GaBP2 (P3m1) / LDA / formation energy per atom: -0.13 eV per atom
wurtzite CdSe (P63mc) / PBEsol / lowest ω_opt(Γ) (< 0 if imaginary): 29.81 1/cm / isotropic average of the lattice thermal conductivity tensor at 300 K: 7.582 W/mK / lattice thermal conductivity perpendicular to the c axis at 300 K: 7.298 W/mK / lattice thermal conductivity in the c direction at 300 K: 8.150 W/mK / mean phonon thermal conductivity κ_ph at 300 K, excluding phonon-isotope scattering: 7.798 W/mK; vs observed: thermal conductivity 9 W/(m K) (300 K, approximate), thermal conductivity 6.2 W/(m K) (hexagonal, point group 6mm, single crystal, in the basal plane, 293 K), thermal conductivity 6.9 W/(m K) (hexagonal, single crystal, along c)
wurtzite AlN (P63mc), at 2 GPa / PBEsol / elastic stiffness coefficient c33: 363.3 GPa / elastic stiffness coefficient c44: 112.6 GPa / Voigt-Reuss-Hill Poisson ratio ν_VRH: 0.259 / longitudinal sound speed in the polycrystalline material: 10.60 km/s / aggregate shear-wave velocity V_S: 6.051 km/s / θ_D^el: 918.7 K; vs observed: AlN (P63mc) at ambient pressure: Poisson's ratio 0.25 (ceramic, hot-pressed), longitudinal speed of sound 10500 m/s (ceramic), Debye temperature 967 K (from elastic constants, from the measured elastic constants of Gerlich); AlN (wurtzite, P63mc) at ambient pressure: C33 395 GPa, C44 125 GPa (298 K), transverse speed of sound 6.333 km/s
zircon-type LuVO4 (I41/amd) / PET-OMAD-S+D3(BJ) (machine-learned potential) / cell volume per atom: 12.6 A^3/atom; vs observed: volume 12.80 Å³/atom (298 K, diffraction)
ordered Ga0.5Al0.5P (P-4m2) / PBEsol / lowest ω_opt(Γ) (< 0 if imaginary): 116.8 1/cm / isotropic average of the lattice thermal conductivity tensor at 300 K: 46.91 W/mK / lattice thermal conductivity perpendicular to the c axis at 300 K: 50.17 W/mK / lattice thermal conductivity in the c direction at 300 K: 40.38 W/mK / mean phonon thermal conductivity κ_ph at 300 K, excluding phonon-isotope scattering: 47.99 W/mK
MoW2 (I4/mmm) / PBEsol / θ_D^el: 396.8 K
anatase HfO2 / PET-OMat-S+D3(BJ) (machine-learned potential) / isotropic average of the lattice thermal conductivity tensor at 300 K: 16.34 W/mK / lattice thermal conductivity perpendicular to the c axis at 300 K: 19.80 W/mK / lattice thermal conductivity in the c direction at 300 K: 9.416 W/mK / mean phonon thermal conductivity κ_ph at 300 K, excluding phonon-isotope scattering: 16.40 W/mK; vs observed: HfO2 (monoclinic, P21/c): thermal conductivity 1.14 W/(m K); HfO2 (phase not stated): thermal conductivity 1.14 W/(m K) (298 to 698 K), thermal conductivity 1.67 W/(m K) (311 K)
CaWO4 (I41/amd) / PBEsol / Voigt–Reuss–Hill shear modulus: 27.01 GPa / E_VRH: 72.73 GPa / elastic stiffness coefficient c11: 150.4 GPa / elastic stiffness coefficient c12: 36.69 GPa / elastic stiffness coefficient c13: 47.13 GPa; vs observed: CaWO4 (I41/a): Young's modulus 96 GPa; CaWO4 (tetragonal, I41/a): shear modulus 37.23 GPa (293 K, Hill average of single-crystal elastic constants)
Cu3Au-type Pt3In / PBE / cell volume per atom: 16.6 A^3/atom; vs observed: volume 15.86 Å³/atom (diffraction)
wurtzite ZnS / HSE06 / theoretical direct gap E_g,dir: 3.560 eV; vs observed: band gap 3.91 eV (2H, 2 K, gap at Gamma)
InAlNSb (R3m), on the lattice of InGaNSb / vdW-DF-cx / DOS within ~0.2 eV of E_F: 0.232 states/eV per atom
ordered Ge0.5Si0.5C (R3m), +3% biaxial strain in the (0001) plane / PET-OMAD-S+D3(BJ) (machine-learned potential) / cell volume per atom: 11.9 A^3/atom
LaRhSi3 (I4mm) / PBEsol+SOC (remark: doubtful: it includes the strain energy of another functional's geometry) / formation energy per atom: -0.91 eV per atom
rock-salt RbH (Fm-3m) / PBEsol / cell volume per atom: 26.0 A^3/atom; vs observed: volume 27.35 Å³/atom (298 K, diffraction)
TiC2 (P6/mmm) / PBEsol / lowest ω_opt(Γ) (< 0 if imaginary): -440.9 1/cm
Al3PSb2 (I-4m2) / PBEsol / formation energy per atom: -0.21 eV per atom